Simulation summary

- CaYSi₂Te₆ (space group P312, no. 149), (0001) surface: r²SCAN+rVV10 work function φ 6.11 eV
- MnFeCo₃Si (space group P3m1, no. 156), pH: 0: a Pourbaix diagram (r²SCAN, with tabulated energies of ions and oxides) ΔG_pbx (pH 0, 0.34 V) 2.23 eV/atom, dissolved plus gaseous atom fraction on an O- and H-free basis (pH = 0, E = 0.34 V) 100 %, volume ratio of oxygen-containing solid products to the parent phase at pH 0 and 0.34 V 0.0
- Cs₂WNIBr₄ (space group I4mm, no. 107): HSE06 magnetic moment 0.00 μ_B/atom
- BiZr₃N₂ (space group P6₃/mmc, no. 194): r2SCAN formation energy -1.30 eV/atom
- KCa₂La₂BiFe₂TiO₁₂ (space group P1̄, no. 2): r2SCAN average surface energy of the equilibrium crystal shape 0.39 J/m2, fraction of the Wulff shape covered by the predominant {hkl} family 74 %, flatness of the Wulff polyhedron 5.1, elongation of the equilibrium crystal shape 1.11, equilibrium morphology sphericity 0.58, E_f of a 5 nm nanoparticle -2.654 eV/atom
- PbSnO3 (space group R-3): G0W0 with spin-orbit coupling theoretical energy band gap 4.81 eV; vs expt.: PbSnO3 (Fd-3m): band gap 2.8 eV (powder, UV-vis diffuse reflectance)
- Al₂TiTe₄ (space group R3m, no. 160): rev-vdW-DF2 (remark: without spin-orbit coupling) theoretical energy band gap 0.08 eV
- NiMo2O7 (space group P-1): HSE06 formation energy -1.77 eV/atom
- Sr2SF2 (space group I4/mmm), (103) surface: band alignment in G0W0 (on r²SCAN's bands) G₀W₀ ionization energy (IE) of the lowest-energy facet 5.52 eV, electron affinity χ of the lowest-energy surface from G_0W_0 -0.42 eV
- Bi₂Nb₃S₆ (space group P6₃/mcm, no. 193): HSE06 with spin-orbit coupling theoretical energy band gap 0.00 eV
- Mg₇Cd₅O₁₂ (space group P3̄m1, no. 164), gap: HSE06, wavelength: 589, thickness: 500: r2SCAN theoretical Kane energy parameter of the lowest vertical band-to-band transition 0.00 eV
- SnIrCl₅ (space group P2₁, no. 4): r2SCAN bulk modulus 8 GPa
- PbGeO4 (space group I41/a): r²SCAN+rVV10 elastic shear modulus 52 GPa, E 141 GPa
- Mn₂Ga₅ (space group P4/mbm, no. 127): r2SCAN ρ 7.32 g/cm^3, energy above the convex hull of competing phases 18 meV/atom, cohesive energy 3.10 eV/atom, DOS(EF) 0.35 per eV per atom
- Sc12ReCo2Si2Sb (space group Immm): r2SCAN V/N 20.4 A^3/atom
- Ni2Ir5Pt2 (space group P-3m1): r2SCAN elastic shear modulus 148 GPa, E 379 GPa
- Ti₅N₇ (space group P4/mmm, no. 123): r2SCAN magnetic moment 0.00 μ_B/atom
- Rb₆Cu₃MnTa₂Se₄S₈ (space group Fddd, no. 70): r2SCAN V/N 28.9 A^3/atom
- triclinic FeVO4 (space group P-1): r²SCAN+U formation energy -2.07 eV/atom; vs expt.: formation enthalpy -2.0072 eV/atom (298 K)
- CaMnO2 (space group R-3m), ion: H, by: interstitial, directions: 1: r²SCAN (on a learned potential's structures, which DFT didn't relax again where its forces were small, with any size correction from that potential's own relaxations) diffusion barrier of interstitial hydrogen along the most favourable path 0.48 eV
- Ta2O5 (space group Pnma), (100) surface: r2SCAN E_vac − E_VBM 8.91 eV
- LiY₂Mg₁₀Si (space group P4/nmm, no. 129): r2SCAN elastic shear modulus 18 GPa, E 49 GPa
- Ti₃Os₂Cd₂ (space group I4/mmm, no. 139): r2SCAN ρ 10.59 g/cm^3, energy above the convex hull of competing phases 60 meV/atom, cohesive energy 5.03 eV/atom, DOS(EF) 0.59 per eV per atom
- HfNb₄C₃NH (space group Cm, no. 8): r2SCAN ρ 8.93 g/cm^3, energy above the convex hull of competing phases 50 meV/atom, cohesive energy 7.05 eV/atom, DOS(EF) 0.26 per eV per atom
- La₄Bi₂O (space group I4/mmm, no. 139): r²SCAN+rVV10 theoretical energy band gap 0.00 eV
- CuBe3AlO5 (space group P63mc): r²SCAN+U bulk modulus 207 GPa
- RbTmHfSe₄ (space group P1̄, no. 2): r²SCAN+rVV10 V/N 31.3 A^3/atom
- AlSi₂S (space group P3̄m1, no. 164): G0W0 with the Wannier-Mott model (from r²SCAN) (remark: estimated for the indirect exciton, with the direct one at 2.30 eV, and with the binding by the Wannier-Mott model) theoretical Eg^opt (G0W0+BSE) 1.57 eV
- MgAl₄O₇ (space group C2/c, no. 15), carriers: electrons: HSE06 (remark: or more) HSE06 minimum direct CB1–CB2 splitting near the CBM 3 eV
- RuRhZn6 (space group Fm-3m): r2SCAN ρ 9.25 g/cm^3, energy above the convex hull of competing phases 6 meV/atom, cohesive energy 2.85 eV/atom, DOS(EF) 0.37 per eV per atom
- VMoN₃ (space group Cmcm, no. 63), (1 1 2) surface: r2SCAN surface formation energy 1.40 J/m2
- CaLaCoCuGe₂N₂ (space group Pmm2, no. 25): r2SCAN V/N 15.7 A^3/atom